DFT results

- CuAu-I ordered InGaAs2 [P-4m2]: DD-RSH-CAM computed Eg (DD-RSH-CAM) 0.80 eV [measured: Ga0.5In0.5As (alloy): band gap 0.8 eV (polycrystal, 100 K, direct, n = 5e16 to 2.5e18 cm-3, photoconductivity)]
- ilmenite-type TlSbO3: DD-RSH-CAM computed Eg (DD-RSH-CAM) 3.99 eV
- B4 MgS: DD-RSH-CAM computed Eg (DD-RSH-CAM) 5.78 eV
- orthorhombic BeB2C2 [Pmmn]: DD-RSH-CAM computed Eg (DD-RSH-CAM) 1.27 eV
- Pr3NbO4I6 [P63/m]: DD-RSH-CAM (remark: 4f levels left out) computed Eg (DD-RSH-CAM) 2.77 eV
- antifluorite Mg2Si: DD-RSH-CAM computed Eg (DD-RSH-CAM) 0.54 eV [measured: band gap 0.77 eV (extrapolated to 0 K)]
- zinc-blende ZnS: DD-RSH-CAM computed Eg (DD-RSH-CAM) 4.08 eV [measured: band gap 3.68 eV (cubic, 298 K)]
- monoclinic Ag2CdSiSe3S [Cm]: DD-RSH-CAM computed Eg (DD-RSH-CAM) 2.00 eV
- orthorhombic Bi2WO6 [Pca21]: DD-RSH-CAM computed Eg (DD-RSH-CAM) 3.76 eV
- tetragonal In2AlP3 [I-4m2]: DD-RSH-CAM computed Eg (DD-RSH-CAM) 2.19 eV
- trigonal BaCa2MgSi2O8 [P-3]: DD-RSH-CAM computed Eg (DD-RSH-CAM) 8.80 eV
- scheelite LiYF4: DD-RSH-CAM computed Eg (DD-RSH-CAM) 14.20 eV [measured: optical gap 10.5 eV (host band transition energy)]